Within PBEsol, ScBiO₂Te in #107 (biaxial ε∥ = -3%, (110) plane) (remark: without LO-TO splitting) is found to have a highest-frequency Γ mode without LO–TO splitting of 523 1/cm.
CdIn₂S₄ in #39 was studied in PET-OMat-S (machine-learned potential), where its total-energy difference E − E(ordered I-4) equals 13.52 meV/atom.
Within PBE+U, Fe₂CrMoO₈ in #12 is found to have a V/N of 13.7 Å3/atom.
MnAs in P63/mmc was studied in PBEsol, where its net spin moment equals 1.23 μB per atom. In the lab, MnAs (P63/mmc) shows a saturation moment per atom of 1.7 μB (hexagonal NiAs-type, single crystal, 0 K, magnetization).
ZnGeN₂ in #160 was studied in HSEsol, where its calculated band-gap energy equals 0.48 eV. When ZnGeN2 (orthorhombic, Pna21) is measured, the band gap is 3.3 eV.
Within PBE+D3(BJ), In2GaPAs2 in P3m1 is found to have an enthalpy of formation of -0.19 eV/atom.
Within PBEsol, MgGeN₂ in #156 (biaxial ε∥ = +2%, (0001) plane) is found to have a lowest zone-centre optic mode frequency (negative when imaginary) of 161.2 1/cm.
Zr₂NbV₂Re in #12 (biaxial ε∥ = +1.5%, (010) plane) was studied in optB86b-vdW, where its N(E) within ~0.2 eV of EF equals 1.135 states/eV per atom.
ordered In₀.₅Ga₀.₅As in #156 was studied in PBE (remark: doubtful), where its GH equals 28.32 GPa, its Young's modulus E in the Hill approximation equals 72.05 GPa, its stiffness matrix element C11 equals 90.49 GPa, its stiffness matrix element C12 equals 39.01 GPa, its stiffness matrix element C13 equals 24.89 GPa and its stiffness matrix element C33 equals 116.0 GPa.
Cd₂ZnSe₃ in #156 ((11-20) biaxial strain, ε∥ = +1.5%, ε⊥ = 0) was studied in PBEsol, where its hole effective mass (harmonic mean over directions) equals 0.166 m₀, its strain energy equals 3.938 meV/atom and its ⟨σ∥⟩ (tension positive) equals 1.779 GPa.
Within PBE+D3(BJ), ordered HfS₁.₅Se₀.₅ in #156 (remark: doubtful) is found to have a V/N of 22.6 Å3/atom.
MnF₂ in #136 (constrained to the NiF₂ lattice) was studied in PBE, where its mean nearest-neighbour (NN) spacing equals 1.991 Å and its mean bond length between the Mn site and its 6 nearest neighbours equals 2.031 Å.
Within r2SCAN, Mn₃Co₃Pt₂ in #99 (+1.2% [110] uniaxial strain) (remark: not the ground state) is found to have a N(E) within ~0.2 eV of EF of 0.548 states/eV per atom, a spin polarization near EF of -40.20 % and a maximum local spin moment of 3.852 μB.
MgZnSe2 in R3m was studied in WC (remark: doubtful: it includes the strain energy of another functional's geometry), where its enthalpy of formation equals -0.93 eV/atom.
Within PET-OMAD-S (machine-learned potential), TiWO₅ in #31 is found to have a V/N of 13.1 Å3/atom.
MgCdTe2 in R3m was studied in r²SCAN+D3(BJ), where its V/N equals 33.9 Å3/atom.
NbSiC₂ in #115 was studied in PBE, where its enthalpy of formation equals 0.21 eV/atom.
Within optB88-vdW, Hf4Se7Te in Cm is found to have a V/N of 26.6 Å3/atom.
Within PBE, FeCo₂Pt₂ in #139 is found to have a net spin moment of 1.41 μB per atom.
Within WC, ReMoO₆ in #99 is found to have a V/N of 13.5 Å3/atom.
Within PBEsol, cubic perovskite CsCdF₃ is found to have a Voigt-Reuss-Hill Poisson ratio ν_VRH of 0.318, a vL (polycrystal) of 4.190 km s⁻¹, a polycrystalline transverse sound velocity of 2.165 km s⁻¹ and a ΘD (elastic) of 276.8 K. Measurements on it find a Poisson's ratio of 0.307 (cubic perovskite, 298 K, Hill average of single-crystal elastic constants, ultrasonic pulse), a longitudinal speed of sound of 4.226 km/s (perovskite (cubic), 298 K, Hill average from single-crystal constants, ultrasonic pulse) and a Debye temperature of 284.2 K (perovskite (cubic), 298 K, from elastic constants, from room-temperature elastic constants, Hill average).
BaCaTi₂O₆ in #38 was studied in PBE, where its average high-frequency dielectric constant equals 5.665 and its polarization-averaged long-wavelength refractive index equals 2.380.
Within Stillinger-Weber (force field), HgZnSSe in #160 ((0001) biaxial strain, ε∥ = +3%, ε⊥ = 0) is found to have a lowest zone-centre optic mode frequency (negative when imaginary) of 74.59 1/cm.
Within RPBE, Cs2ZrF4I2 in P4/mmm (remark: doubtful: it includes the strain energy of another functional's geometry) is found to have an enthalpy of formation of -2.24 eV/atom.
Within SevenNet-0 (machine-learned potential), HfWTi2O8 in Pm is found to have a V/N of 11.6 Å3/atom.
Within PBEsol, MgMnTe₂ in #115 (remark: not the ground state) is found to have an enthalpy of formation of -0.35 eV/atom.
Rb₂KAsF₆ in #225 was studied in HSEsol, where its calculated band-gap energy equals 5.86 eV.
cubic perovskite SrCoO₃ (↑↓↑↓ spin stacking of (110) planes) was studied in PBE, where its N(E) within ~0.4 eV of EF equals 0.848 states/eV per atom, its maximum local spin moment equals 1.837 μB and its energy relative to the ferromagnetically initialized state equals 201.0 meV per Co atom. Experimentally, SrCoO3 (cubic perovskite, Pm-3m) has an ordered moment of 2.1 μB (polycrystal, for Co, electrochemical synthesis).
Within LDA, an ultrathin sheet of TaTe₂ is found to have a N(E) within ~0.2 eV of EF of 1.019 states/eV per atom.
Within HSE06@PBE, ZnSnO3 in Pnma is found to have a calculated band-gap energy of 2.63 eV. In experiments on ZnSnO3 (R-3), the optical gap is 3.7 eV (at an unstated temperature, by optical absorption).
Within WC, zincblende GaBi in #216 (+1.6% [001] uniaxial strain) (remark: doubtful: the k-mesh, or the interpolation on it, may be too coarse) is found to have a N(E) within ~0.2 eV of EF of 0.120 states/eV per atom.
ordered PbSe₀.₁₂₅Te₀.₈₇₅ in #12 was studied in PBE, where its calculated band-gap energy equals 0.77 eV.